First-principles data

Hartree-Fock gives ordered LuIn₁.₅Ga₁.₅N₄ in P3m1 (on the lattice of Sc2In3Ga3N8) a frequency of the lowest Γ-point optical mode (negative values denote imaginary frequencies) of 35.73 cm-1.

LAK predicts that MoMg₃P₄ in Pmn2₁ (+1% uniaxial strain along [100], other dimensions held) has a computed band gap Eg of 1.02 eV.

DFT (PBEsol) predicts that Zn₂HgBeS₄ in R3m (remark: doubtful) has a total (electronic + ionic) dielectric constant of 11.4.

PET-OMat-S (machine-learned potential) predicts that In₂Zr₂Sc₄ON in I4/mmm (remark: without LO-TO splitting) has an ω_max(Γ) of 505 cm-1.

PET-OMAD-S+D3(BJ) (machine-learned potential) gives roquesite (InCuS₂) a frequency of the lowest Γ-point optical mode (negative values denote imaginary frequencies) of 58.89 cm-1.

PET-MAD-S 1.6 (machine-learned potential) predicts that VTiGe₂Si₂ in F222 has a frequency of the lowest Γ-point optical mode (negative values denote imaginary frequencies) of 131.6 cm-1.

DFT (PBEsol) predicts that Ru₂WV₃ in P4/mmm has an in-plane ρλ product of 9.617 10⁻¹⁶ Ω m², a c-axis resistivity–mean free path product of 15.28 10⁻¹⁶ Ω m², a VRH Poisson's ratio of 0.318, a longitudinal acoustic velocity (polycrystalline average) of 6.175 km s⁻¹, an isotropic aggregate VS of 3.188 km s⁻¹ and an elastic Debye temperature θD of 446.4 K.

SOGGA gives SnZrMg₄O₈ in P2/m an average volume per atom of 11.2 A^3/atom.

DFT (r2SCAN) gives PtNb in Pmma (-0.8% uniaxial strain along [001]) a frequency of the lowest Γ-point optical mode (negative values denote imaginary frequencies) of 81.29 cm-1.

DFT (PBEsol) gives Rb2NaBeF6 in Fm-3m an arithmetic mean of the Voigt and Reuss shear moduli of 21.45 GPa, a modulus of elasticity (Hill average) of 55.69 GPa, an elastic tensor component C11 of 69.15 GPa, an elastic tensor component C12 of 34.32 GPa, an elastic tensor component C44 of 24.66 GPa and a VRH Poisson's ratio of 0.298.

vdW-DF-C09 predicts that IrCs₄O₄ in C2/m has a magnetic moment per atom of 0.33 Bohr magnetons per atom.

r2SCAN+SOC predicts that AlWO₄ in Cmmm (-4.5% uniaxial strain along [001]) has an electronic density of states near the Fermi level (within about 0.2 eV) of 0.162 states/eV per atom.

When AlCu2Ti (Fm-3m) is measured, the volume is 13.66 Å³/atom (diffraction). DFT (PBEsol) predicts that AlCu₂Ti in Fm-3m has an average volume per atom of 13.2 A^3/atom.

hybrid DFT (HSE06) gives LiTa₂ in P2₁/m (at 15 GPa) (remark: without LO-TO splitting) an ω_max(Γ) of 529 cm-1.

DFT (r2SCAN) predicts that ScAgMo2O8 in I-4m2 (at 7.5 GPa) (remark: without LO-TO splitting) has an ω_max(Γ) of 978 cm-1.

PET-OMat-S (machine-learned potential) predicts that ordered In₀.₆Ga₀.₄As in R3m has an average κL at 300 K of 12.24 W/m-K, a lattice thermal conductivity κ⊥ (normal to c) at 300 K of 13.10 W/m-K and a mean κ_lat of the monoisotopic crystal at T = 300 K of 12.30 W/m-K.